Computed values

La3AgC in C2/m; r2SCAN; shear modulus G 15.7 GPa; modulus of elasticity in tension 41.7 GPa; transverse contraction ratio 0.33; volumetric mass density 6.44 g/cc; bulk modulus (K) 39.7 GPa; universal anisotropy index A^U 0.79
rhombohedral SbSiSe3 in R-3, 121Sb Mössbauer resonance; r2SCAN+rVV10; antimony isomer shift referenced to InSb -8.29 mm/s; quadrupole coupling eQV_zz at the Sb site -1.65 mm/s; zz component of the Sb electric-field-gradient tensor in its principal axis system 3.77 ×10²¹ V/m²; EFG asymmetry parameter η at the Sb site 0.00
UTiI6 in C2/m; r2SCAN+U+rVV10; second-order elastic constant C11 20.6 GPa; second-order elastic constant C12 5.1 GPa; second-order elastic constant C13 4.0 GPa; second-order elastic constant C22 20.4 GPa; second-order elastic constant C23 4.1 GPa; second-order elastic constant C33 44.2 GPa
tetragonal calcium bismuth antimonide Ca2Bi4Sb in I4/mmm; r2SCAN+rVV10; V/N 31.8 Å³/atom
monoclinic barium phosphide Ba3P14 in P21/c; r2SCAN; second-order elastic constant C46 2.6 GPa
tetragonal Ce2SbON in I-4m2; r2SCAN + spin-orbit coupling; energy separation of the spin-split valence bands 0.00 meV; conduction-band spin splitting Δ_c 79 meV
orthorhombic Fe-Ni-Zn compound Fe5Ni6Zn in Immm; r2SCAN; (ρλ)_max (worst transport axis) 12.5 ×10⁻¹⁶ Ω m²; degree of transport spin polarisation 77 %
orthorhombic Cu2FeSiS4 in Pmn21; r2SCAN; AFM ordering temperature (T_N) 19 K; mean-field estimate of the ordering temperature 28 K; Weiss temperature -32 K; spin wave (SW) bandwidth W_SW 4.0 meV; largest spin-wave velocity 2.6 km/s; lowest magnon velocity 1.6 km/s; vs observed: Néel temperature 14 K (from the magnetic susceptibility, on a powder), Curie-Weiss temperature -19.5 K (from the magnetic susceptibility, on a polycrystal)